Simulation summary

[r2SCAN+SOC] (110) TaMo surface in #139, 8.0 Å thick layer (remark: doubtful: it includes the strain energy of another functional's geometry): surface energy γ = 3.41 J/m2
[r²SCAN] Ag3In4Sn in #156, lead atom occupying a tin lattice site, site fraction 1/4 (remark: doubtful: the cells may differ in a second way, such as a distortion that only some of them made, so their differences needn't come from the stated change): lattice parameter along the a axis = 3.197 Å, c-axis lattice parameter = 20.92 Å, average nearest-neighbor distance at the 12-coordinate dopant site = 3.442 Å, volume change per atom = 1.221 %
[r2SCAN+SOC] (110) NbPt2 surface in #71, 11.4 Å thick layer: work function Φ = 4.93 eV
[r²SCAN] Pd5Cu5B2 in F-43m, neutral Cu vacancy (14-fold site), 24-atom cell: DOS near EF (about ±0.4 eV) = 0.331 states/eV per atom
[PBEsol] (110) Hf4NO surface in #14, 9.3 Å thick layer: DOS near EF (about ±0.2 eV) = 0.744 states/eV per atom
[HSE06] TiSi in #15: bulk modulus K = 162 GPa
[r2SCAN+D3(BJ)-ATM] SrCa3Rh in R-3m, Zr substituting for Ca, 1 in 21: DOS near EF (about ±0.4 eV) = 0.722 states/eV per atom
[HSE06] antiferrodistortive SrTiO3, calcium atom occupying a strontium lattice site, site fraction 1/8: computed largest gap near EF = 3.459 eV, computed HOMO-LUMO gap = 3.459 eV [measured: SrTiO3 (perovskite, I4/mcm): band gap = 3.25 eV (single crystal, 8 K, time-gated photoluminescence)]
[PBEsol] Cs2AuCdO in P21/m (remark: without LO-TO splitting): maximum zone-center phonon frequency (no LO-TO splitting) = 452 cm-1
[OFR2] RhCu2 in P-3m1 (remark: doubtful: it includes the strain energy of another functional's geometry): formation energy per atom = 0.04 eV/atom
[HSE06] (100) Co3Ni surface in #139, 5.2 Å thick layer: DOS near EF (about ±0.2 eV) = 0.229 states/eV per atom, spin polarization P close to the Fermi level = 7.14 %, largest atomic spin magnetic moment = 2.111 Bohr magnetons
[HISS] ScTiRh in #129, gold atom occupying a rhodium lattice site, site fraction 1/8: DOS near EF (about ±0.4 eV) = 0.491 states/eV per atom
[r²SCAN] Li2TlI3 in #115, neutral missing thallium atom, simulation box of 48 atoms: net spin magnetic moment per cell = 0.997 Bohr magnetons, largest atomic spin magnetic moment = 0.049 Bohr magnetons
[r²SCAN] weberite-type Y3TaO7 in #20: formation energy per atom = -3.77 eV/atom
[r²SCAN] Ni3Pt3Al2 in #69: avg. distance from Pt to its 12 NNs = 2.642 Å
[PBEsol] (101) Pr2BiO2 surface in #139, 7.6 Å thick layer (remark: doubtful): spin polarization P close to the Fermi level = 86.82 %